Formula; Space group; System; Theory; Result; observed
N2Sr2Zn; I4/mmm; +1% biaxial strain in the (100) plane; LDA; volume 18.2 Å³/atom; unstrained N2Sr2Zn (I4/mmm): volume 19.24 Å³/atom (diffraction)
Hf2O8SiSn; Cmm2; -1.5% biaxial strain in the (010) plane; MACE-MPA-0 (machine-learned potential); "strain energy 8.498 meV per atom; mean biaxial stress (tension positive) -8.206 GPa"; -
paraelectric LN; -; -; SevenNet-0 (machine-learned potential); incompressibility 127 GPa; LiNbO3 (R3c): bulk modulus 112 GPa
Li2NiO8W2; P-1; -1.5% biaxial strain in the (010) plane, other dimensions held; LDA+U; maximum spin magnetic moment on a single atom 1.765 μ_B; Li2NiO8W2 (P-1): ordered moment 1.8 μB (for Ni, at 1.5 K, by neutron diffraction, on a powder)